When Mg2Sc2MoWO8 [C2/m] (+1.5% uniaxial strain along [010]) is calculated with r²SCAN+D3(BJ)-ATM (remark: not the ground state), the maximum local spin moment is 1.598 μ_B.

We ran BLYP on CaInFeF6 [P312] and found that its maximum local spin moment is 4.092 μ_B.

We ran GGA-PBEsol on NiWO4 [P2/c] (+1.5% biaxial strain in the (010) plane) (remark: not the ground state) and found that its maximum local spin moment is 1.535 μ_B, its E_strained − E_unstrained is 4.064 meV/atom and its average in-plane normal stress (+ tensile, − compressive) is 4.117 GPa. Measurements on NiWO4 (P2/c) find an ordered moment of 2.25 μB (for Ni, by neutron diffraction, on a single crystal).

We ran TM on AsCrF6 [R-3] and found that its maximum local spin moment is 2.795 μ_B.

When MoWOF8 [Cm] is calculated with HSE, the maximum local spin moment is 1.033 μ_B.

We ran DSH on anhydrous copper nitroprusside (FeCuC5N6O) (+2.4% biaxial strain in the (001) plane) and found that its maximum local spin moment is 1.129 μ_B.

When K2VBr3F [Immm] (on the lattice of K2VCl3F) is calculated with r²SCAN, the maximum local spin moment is 2.349 μ_B.

When Ba2CrNbSO5 [I4mm] is calculated with LAK (remark: not the ground state), the maximum local spin moment is 2.839 μ_B.

We ran r²SCAN on Cs2KMoF6 [Fm-3m] and found that its maximum local spin moment is 1.972 μ_B.

When TaIrCoAl [R3m] (-3% biaxial strain in the (110) plane) is calculated with MS1, the maximum local spin moment is 1.604 μ_B.

When LaFeF6 [Fm-3m] is calculated with WC, the maximum local spin moment is 4.086 μ_B.

When Ba2V3O9 [P21] (+1.5% uniaxial strain along [001]) is calculated with r²SCAN, the maximum local spin moment is 0.769 μ_B.

When CdI2-type VI2 (+3% uniaxial strain along [1-100]) is calculated with HSE06+D3, the maximum local spin moment is 2.703 μ_B, the E_strained − E_unstrained is 4.692 meV/atom and the stress along the uniaxial loading direction (positive for tension) is 1.495 GPa.

When CoPtF6 [R-3] (+1.6% biaxial strain in the (10-10) plane) is calculated with TASK, the maximum local spin moment is 2.828 μ_B.

When SrReF6 [R-3] is calculated with r²SCAN, the maximum local spin moment is 1.782 μ_B.

We ran HSE on InMnVH6 [P312] (remark: doubtful) and found that its maximum local spin moment is 2.254 μ_B.

We ran HSE on Bi2CrAlO6 [R3] (on the lattice of Bi2CrGaO6) and found that its maximum local spin moment is 2.592 μ_B.

We ran r²SCAN on CsErS2 [R-3m] (+1.2% biaxial strain in the (0001) plane) and found that its maximum local spin moment is 2.791 μ_B.

When Sr2MnSnO6 [I4/m] (+2.4% biaxial strain in the (001) plane) is calculated with r²SCAN+rVV10, the maximum local spin moment is 2.615 μ_B, the E_strained − E_unstrained is 13.56 meV/atom and the average in-plane normal stress (+ tensile, − compressive) is 7.324 GPa.

We ran HSE on NiZrO3 [R-3] (+1.5% biaxial strain in the (10-10) plane, other dimensions held) and found that its maximum local spin moment is 1.764 μ_B, its E_strained − E_unstrained is 5.767 meV/atom and its average in-plane normal stress (+ tensile, − compressive) is 5.227 GPa.

We ran TASK on CsGdO2 [P63/mmc] and found that its maximum local spin moment is 6.744 μ_B.

We ran HSE on La2AlNiO6 [C2/m] and found that its maximum local spin moment is 0.908 μ_B.

When ilmenite-type MnNiO3 is calculated with HSE, the maximum local spin moment is 2.700 μ_B. Experimentally, it has an ordered moment of 2.2 μB (for Mn, neutron diffraction).

When PbSb2O6-type MnSb2O6 is calculated with LDA, the maximum local spin moment is 4.397 μ_B. When MnSb2O6 (P321) is measured, the ordered moment is 4.12 μB (for Mn, 6 K, neutron powder diffraction).